Within HSE06, rhombohedral NiCu<sub>2</sub>Sn<sub>4</sub> (10-11) in R-3m, #166 (10.8 Å thick) is found to have a theoretical band gap of 0.00 eV.
Within HISS, orthorhombic Ni<sub>8</sub>InSn<sub>2</sub> (001) in Immm, #71 (5.5 Å thick) is found to have a DOS within ~0.2 eV of E<sub>F</sub> of 0.382 states/eV per atom.
trigonal CoAuCuSn<sub>3</sub> (10-10) in P-3m1, #164 (10.6 Å thick) was studied in LDA, where its work function Φ equals 4.54 eV.
Within PET-OMat-S (machine-learned potential), a neutral H interstitial in SnGeO2 in P4/nmm (32-atom cell, from the pure elements) (remark: doubtful: it includes the strain energy of another functional's geometry) is found to have a formation enthalpy of 0.58 eV.
monoclinic Pb<sub>3</sub>GeSe<sub>6</sub> in Pm, #6 was studied in PET-OMat-S (machine-learned potential) (remark: doubtful: it includes the strain energy of another functional's geometry), where its heat of formation equals -0.28 eV/atom.
Within HSE06, germanium-site arsenic (site 1 of 3) in orthorhombic La<sub>2</sub>Pt<sub>3</sub>HfGe<sub>4</sub> in C222, #21 (1 out of 12) (remark: doubtful: it includes the strain energy of another functional's geometry) is found to have a ΔE<sub>sub</sub> of 0.11 eV.
Within HSE06, orthorhombic ScZrGa<sub>4</sub> (010) in Imm2, #44 (9.8 Å thick) is found to have a DOS within ~0.2 eV of E<sub>F</sub> of 0.313 states/eV per atom.
Gallium-site silicon (next to 8 Ga, 2 Mg and 2 Zn) in tetragonal ordered Mg<sub>0.5</sub>Zn<sub>0.5</sub>Ga<sub>3</sub> in P4/mmm, #123 (1 out of 24) was studied in HSE06, where its DOS within ~0.4 eV of E<sub>F</sub> equals 0.326 states/eV per atom.
Within r²SCAN+SOC, the (110) surface of CdF2 in P42/mnm (10.8 Å film) is found to have a specific surface energy of 0.53 J m⁻².
Within PBEsol, silver-site tungsten in orthorhombic Ag<sub>2</sub>CdGeS<sub>4</sub> in Pmn2<sub>1</sub>, #31 (1 out of 8) is found to have a cell spin magnetic moment of 0.926 Bohr magnetons and a largest local magnetic moment (spin contribution) of 0.355 Bohr magnetons.
Within rev-vdW-DF2, titanium-site zirconium in Ti<sub>2</sub>GaN MAX phase (1 out of 16) is found to have a DOS within ~0.4 eV of E<sub>F</sub> of 0.446 states/eV per atom.
monoclinic Hf<sub>2</sub>Se<sub>3</sub> (010) in P2<sub>1</sub>/m, #11 (5.5 Å thick) was studied in PBEsol, where its work function Φ equals 4.40 eV.
Within M05, C substituting for O (next to 2 Ga and 1 Ta) in wolframite-type GaTaO4 in P2/c (1 in 16) is found to have a theoretical width of the largest electronic gap close to E<sub>F</sub> of 4.174 eV and a theoretical energy gap between occupied and unoccupied states of 4.174 eV. As measured, undoped GaTaO4 (P2/c) has a band gap of 4.61 eV (powder, diffuse reflectance).
A (100) thin film of ZrCoBC (approximately 10 Å thick, indexed in the unit cell of the ordered structure) was studied in PBEsol+DMFT, where its maximum PM-phase persistent d-shell moment equals 0.304 Bohr magnetons, its largest equal-time local magnetic moment of any d shell equals 1.470 Bohr magnetons and its quasi-particle mass in units of the bare band mass equals 1.276.
cubic CaInF<sub>6</sub> (001) in Fm-3m, #225 (12.9 Å thick) was studied in r2SCAN, where its specific surface energy equals 0.30 J m⁻².
Within PBEsol, tetragonal Sc<sub>4</sub>PtIn<sub>3</sub> in P4/mmm, #123 (remark: without LO-TO splitting) is found to have a maximum zone-center phonon frequency (no LO-TO splitting) of 228 cm⁻¹.
A (0001) film of TaCo2Ni (about 12 Å thick (on the ordered crystal's own axes), with Ru for the outermost Co) was studied in HSE06, where its theoretical band gap equals 0.00 eV.
Iodine-site tellurium (3-fold site) in monoclinic ordered Cs<sub>0.4</sub>Li<sub>0.6</sub>I in C2/m, #12 (20% Te doping) was studied in vdW-DF-cx, where its cell spin magnetic moment equals 1 Bohr magnetons and its largest local magnetic moment (spin contribution) equals 0.765 Bohr magnetons.
Within HISS, monoclinic Mn<sub>3</sub>Fe<sub>4</sub> (110) in C2/m, #12 (7.6 Å thick) (remark: doubtful: the result may owe much to the strain of another method's geometry) is found to have a total magnetic moment per atom of 3.01 μB per atom.
Within SevenNet-0 (machine-learned potential), cubic CeSn<sub>3</sub>S<sub>8</sub> in Pm-3m, #221 is found to have a heat of formation of -0.45 eV/atom.
Within LDA, Fe3Pt6MnNi2 in C2/m (remark: not the ground state) is found to have a total magnetic moment per atom of 1.38 μB per atom.
The (110) surface of SrPSe3 in P21/c (9.2 Å film) was studied in r2SCAN (remark: doubtful: the gap is so narrow that the bands may be crossed or inverted), where its theoretical minimum vertical band gap equals 0.063 eV.
The (100) surface of CoCu4Al5 in C2/m (15.0 Å film) was studied in WC, where its DOS within ~0.2 eV of E<sub>F</sub> equals 0.410 states/eV per atom.
monoclinic ordered PbSe<sub>0.375</sub>Te<sub>0.5</sub>S<sub>0.125</sub> in Pm, #6 was studied in vdW-DF3-opt1 (remark: doubtful: it includes the strain energy of another functional's geometry), where its ΔE<sub>mix</sub> vs. P2/m Pb<sub>8</sub>Se<sub>3</sub>Te<sub>5</sub> and P2/m Pb<sub>8</sub>Se<sub>3</sub>S<sub>5</sub> equals 17.24 meV atom⁻¹.
tetragonal Pt<sub>5</sub>Ag in P4/mmm, #123 was studied in PBEsol, where its heat of formation equals 0.01 eV/atom.
Within HSE06, a (11-20) thin film of PtB (platinum monoboride) (thickness of about 9 Å, with substitution of the outermost Pt by Ag) is found to have a work function Φ of 3.89 eV.
Within optB88-vdW, CaZnSn in F-43m is found to have a theoretical band gap of 0.00 eV.
Within r2SCAN, zinc-site beryllium in zinc metagermanate ilmenite (1 out of 8) is found to have a theoretical width of the largest electronic gap close to E<sub>F</sub> of 3.330 eV and a theoretical energy gap between occupied and unoccupied states of 3.330 eV.
tetragonal Sr<sub>2</sub>Ag<sub>2</sub>NiO<sub>2</sub>Se<sub>2</sub> in I4/mmm, #139 was studied in HISS, where its total magnetic moment per atom equals 0.22 μB per atom.
Within TM, Al substituting for Rh in CaRhN in P42/mmc (1 in 8) is found to have a DOS within ~0.4 eV of E<sub>F</sub> of 0.436 states/eV per atom.
Within PBEsol, the neutral tellurium vacancy in monoclinic Ca<sub>2</sub>TeO<sub>5</sub> in C2/c, #15 (supercell size: 32 atoms, reference: pure elements) is found to have a formation enthalpy of 8.93 eV.
orthorhombic ordered Hg<sub>0.5</sub>Zn<sub>0.5</sub>Se<sub>0.5</sub>Te<sub>0.5</sub> (100) in Pmn2<sub>1</sub>, #31 (8.5 Å thick) was studied in PBEsol, where its electron affinity equals 4.12 eV.